Task: estimate the LDA result for HfZrS4 (P-3m1) (uniaxial strain ∥ [1-100]: -4.5%).
Answer: electron effective mass 0.41 electron masses

Task: estimate the PBE result for tetragonal barium metatitanate (P4mm) (biaxial ε∥ = +0.75%, (100) plane).
Answer: volume 13.5 Å³ per atom
Measurements on unstrained BaTiO3 (P4mm) find a volume of 12.81 Å³/atom (298 K, diffraction).

Task: estimate the PBE result for PbGeO2 (Cmc2_1).
Answer: formation energy -1.08 eV per atom

Q: What does PBE+D3 give for wurtzite magnesium monoxide (P6_3mc) (at the lattice parameters of ZnO)?
A: The shear modulus (Hill average) is 43.65 GPa, the Young's modulus (Hill average) is 117.2 GPa, the elastic constant C11 is 189.6 GPa, the elastic constant C12 is 106.2 GPa and the elastic constant C13 is 90.57 GPa.
When unstrained MgO (Fm-3m) is measured, the shear modulus is 129 GPa and the Young's modulus is 300 GPa (298 K).

Task: estimate the r2SCAN result for Ba2OsAlO6 (Fm-3m) (remark: not the ground state).
Answer: lattice constant a 7.914 Å, density 7.878 g/cm³ and mean distance to the nearest neighbour 2.134 Å

Q: What does PBE+D3 give for a two-dimensional (2D) nanosheet of BiSbSe3?
A: The calculated band gap is 0.66 eV.

Task: estimate the LDA result for aluminum monophosphide (P6_3mc) (at the lattice parameters of AlAs).
Answer: lowest optical phonon at the zone centre (negative if imaginary) 114.6 cm⁻¹ and mean electronic relative permittivity 8.690
Measurements on unstrained AlP (sphalerite, F-43m) find an electronic permittivity of 7.5 (derived from refractive index measurements).

Q: What does SevenNet-0 (machine-learned potential) give for Sr2IrSnO6 (P4/mmm)?
A: The bulk modulus is 145 GPa.

Q: What does SevenNet-l3i5 (machine-learned potential) give for InAuO (P-42m) (at 4 GPa)?
A: The volume is 18.3 Å³ per atom.

Task: estimate the HSE06@PBE result for BaClBr (P4/nmm).
Answer: calculated band gap 5.55 eV

Q: What does MACE-MPA-0 (machine-learned potential) give for GaBN2 (P3m1) (biaxial ε∥ = +0.8%, (0001) plane)?
A: The volume is 8.7 Å³ per atom.

Q: What does SevenNet-0 (machine-learned potential) give for Sr2RuSnO6 (I4/m) (uniaxial strain ∥ [001]: -1.6%)?
A: The energy relative to the unstrained cell is 1.905 meV/atom and the uniaxial stress, positive in tension is -2.923 GPa.

Q: What does r2SCAN give for ZrTiSi4 (C2/m) (+1% biaxial strain in the (010) plane)?
A: The lattice constant a is 14.40 Å, the lattice constant b is 3.594 Å, the lattice constant c is 7.303 Å, the density is 4.418 g/cm³, the mean distance to the nearest neighbour is 2.523 Å and the shortest distance from Si to its first shell of neighbours is 2.337 Å.

Q: What does r2SCAN+rVV10 give for copper indium oxide (P4mm) (remark: doubtful: it includes the strain energy of another functional's geometry)?
A: The formation energy is -0.91 eV per atom.

Task: estimate the PBE result for KMo2AgC2 (P-6m2) (uniaxial strain ∥ [0001]: +0.75%).
Answer: volume 15.8 Å³ per atom

Q: What does PBE+D3(BJ) give for InGa3Te4 (P3m1)?
A: The formation energy is -0.28 eV per atom.